First-principles data

When Nb6Cr (C2/m, monoclinic) (-1% strain applied along the [100] axis) is calculated with GGA-PBEsol, the lowest optical phonon at the zone centre (negative if imaginary) is 98.23 cm⁻¹.

When Cu3AsS4 (P-43m, cubic) is calculated with HISS, the volume is 18 Å³/atom. As measured, Cu3AsS4 (Pmn21) has a volume of 18.37 Å³/atom (diffraction).

When Cs2AgAuTe2 (P-6m2) is calculated with N12, the shear modulus (Hill average) is 13.92 GPa, the Young's modulus (Hill average) is 35.23 GPa, the elastic constant C11 is 62.16 GPa, the elastic constant C12 is 28.57 GPa, the elastic constant C13 is 8.78 GPa and the elastic constant C33 is 30.77 GPa.

When HfSnO4 (Cmmm, orthorhombic) is calculated with r2SCAN meta-GGA (remark: without LO-TO splitting), the top optical phonon is 785 cm-1.